Calculated properties

Crystal	Space group	System	Method	Remark	Result	measured
Cu$_{4}$C$_{4}$N$_{4}$Se$_{3}$S	#160	-	r²SCAN	doubtful	electron effective mass m* 0.56 m_0	-
SnC$_{2}$O$_{4}$	#15	-	r²SCAN+rVV10	-	a 10.26 Å; lattice constant b 5.427 Å; lattice parameter c 8.162 Å	a = 10.35, b = 5.49, c = 8.21 Å (powder X-ray diffraction, on the paper's own axes)
Hf$_{2}$Zr$_{3}$N$_{4}$	#164	-	GGA-PBEsol	-	E$_{form}$ -1.7 eV/atom	-
Sr$_{3}$BeN$_{2}$O	#123	(110) face, 7.9 Å film	BEEF-vdW	-	calculated minimum direct band gap 0.743 eV	-
Ag$_{2}$CuAlSn	#42	-	rVV10	-	near-Fermi-level density of states (DOS, window half-width ≈ 0.4 eV) 0.387 states/eV per atom	-
Ti$_{3}$Al	#139	-	r²SCAN	-	near-Fermi-level density of states (DOS, window half-width ≈ 0.2 eV) 0.949 states/eV per atom; mean carrier speed at the Fermi energy 2.264 10⁵ m/s	-
Hf4O	Fdd2	-	r²SCAN+rVV10	-	near-Fermi-level density of states (DOS, window half-width ≈ 0.2 eV) 0.465 states/eV per atom	-
ilmenite-type NaMnCl$_{3}$	-	-	PBEsol+DMFT	-	calculated E$_{gap}$ 5.3 eV	-
MgV2ZrO6	R3	-	HSEsol	-	calculated energy separation between the highest filled and lowest empty states 2.049 eV; largest single-site spin moment (m$_{max}$) 1.657 μB	-
SrZn$_{2}$AlSi	#107	neutral strontium vacancy, 25-atom cell	r²SCAN	-	average nearest-neighbor outward relaxation at the defect site -0.032 Å; maximum atomic displacement in the host lattice 0.145 Å	-
anti-rutile Ti$_{2}$N	-	substitutional vanadium impurity at the titanium site, 25% V	PBEsol+DMFT	-	largest screened d-shell local moment in the paramagnetic phase 0.340 μB; maximum equal-time d-shell moment 1.905 μB	-
YCo4Sn6	I-42m	(001) surface, 9.3 Å film	LDA	-	near-Fermi-level density of states (DOS, window half-width ≈ 0.2 eV) 0.690 states/eV per atom	-
NbAs$_{2}$	#12	(100) face, 12.2 Å film	r²SCAN	-	mean nearest-neighbour distance 2.621 Å; slab thickness d between the centres of the outermost atoms 10.71 Å; shortest nearest-neighbor distance 2.534 Å	-
Sr$_{5}$Al$_{5}$Sn	#187	neutral aluminum vacancy (6-fold site), 44-atom cell, from the pure elements	r²SCAN+SOC	-	formation energy E$_{f}$ 1.6 eV	-
Ti$_{3}$Mo$_{2}$Cu	#123	neutral titanium vacancy (next to 8 Mo and 6 Ti), 24-atom cell, from the pure elements	GGA-PBEsol	-	formation energy E$_{f}$ 4.1 eV	-
ZnInGeAs3	Cm	Bi substituting for Zn, 1 in 6	optB88-vdW	doubtful: it includes the strain energy of another functional's geometry	substitution energy 1.8 eV	-